* Ag5Au3S4 (space group P1): r²SCAN magnetic moment 0.00 μB per atom
* PrMnCoGe$_{2}$ (space group No. 119): r²SCAN (remark: 4f moments left out) largest atomic moment 3.49 μB, magnetisation 0.00 T, size of the spin polarisation at Fermi level 0.00 %, lead of parallel spins over the best other order -68 meV per magnetic atom
* wolframite-type nickel molybdate: HSE formation energy -1.79 eV per atom; vs experiment: NiMoO4 (C2/m): formation enthalpy = -251.3 kcal/mol (298 K)
* Li$_{2}$OsO$_{4}$ (space group No. 2): r2SCAN+rVV10 formation energy -1.65 eV per atom
* NbNi$_{2}$B$_{2}$ (space group No. 139), (112) surface plane: RPBE adsorption energy of H by RPBE -0.67 eV, adsorption energy of CO by RPBE -1.54 eV, adsorption energy of H less that of CO by RPBE 0.87 eV
* Zn2FeV3O11 (space group P-1): HSE formation energy -2.12 eV per atom
* LaNi$_{4}$Pt (space group No. 65): r2SCAN+rVV10 mean energy of a set of vacancies 1.56 eV
* clinopyroxene CaZnGe$_{2}$O$_{6}$, face: (0 1 0): a search for surface states (r2SCAN) calculated part of the gap that surface states fill 0.17 eV, calculated reach of filled surface states into the gap 0.17 eV, calculated reach of empty surface states into the gap 0.00 eV
* Lu$_{2}$ReIr$_{3}$ (space group No. 194): r2SCAN, from the Fermi surface mean plasma frequency 4.18 eV
* rock-salt CaO (space group Fm-3m), V on Ca's site: the study of a defect in HSE06 (with r2SCAN's lattice and size correction) defect's donor level by HSE06, below the conduction-band bottom 2.19 eV, defect's deepest level by HSE06, from the nearer band edge 2.19 eV
* Mg8Tl (space group C2/m), (20-1) surface: r²SCAN surface energy 0.62 J/m²
* yttrium disilicate (space group No. 227): r²SCAN volume 10.1 Å³ per atom; vs experiment: Y2Si2O7 (C2/m): volume = 12.92 Å³/atom (280 K, diffraction)
* D019 Ti$_{3}$In (space group No. 194): r²SCAN volume 18.0 Å³ per atom
* indium tantalate (space group No. 65): r²SCAN formation energy -2.58 eV per atom
* CrFe$_{4}$ (space group No. 69): r²SCAN volume 11.5 Å³ per atom
* Mg$_{3}$Nb$_{6}$O$_{11}$ (space group No. 164), (0001) surface plane: r²SCAN surface energy 1.62 J/m²
* Sr$_{7}$Mg$_{16}$PtP$_{16}$ (space group No. 8): r2SCANh volume 23.1 Å³ per atom
* La15Ni20BP20O10 (space group I4/m), no spin: r²SCAN formation energy -1.67 eV per atom
* titanyl sulfate (space group No. 33): r²SCAN density 2.85 g/cm³, cohesive energy 5.34 eV/atom; vs experiment: TiO(SO4) (orthorhombic, Pmn21): density = 2.96 g/cm³
* sudburyite (palladium antimonide): r2SCAN+rVV10 density 9.31 g/cm³, energy above competing phases -28 meV/atom, cohesive energy 4.05 eV/atom, states at Fermi level 0.40 per eV per atom; vs experiment: density = 9.37 g/cm³ (sudburyite, directly measured)
* Hf$_{2}$Al$_{4}$C$_{5}$ (space group No. 166), B$_\text{i}$: r²SCAN change of the cell's net moment with one B atom added 0.00 μB
* SnTe (space group Pnma), (100) surface: the study of adsorption in HSE06+D4 (starting from r2SCAN+rVV10's structures) adsorption energy of O by HSE06+D4 1.90 eV, adsorption energy of S by HSE06+D4 0.82 eV, adsorption energy of O less that of S by HSE06+D4 1.073 eV
* HfWRe (space group No. 107): r²SCAN magnetic moment 0.00 μB per atom
* ZnSb$_{2}$Te$_{4}$ (space group No. 166): r2SCAN+rVV10 calculated excess of a free layer's least direct gap over its band gap 0.33 eV, depth of a free layer's highest filled level below the vacuum's 4.735 eV, step in the vacuum level across a free layer 0.00 eV, calculated excess of a free layer's band gap over the crystal's 0.42 eV, net moment of a free layer 0 μB per nm²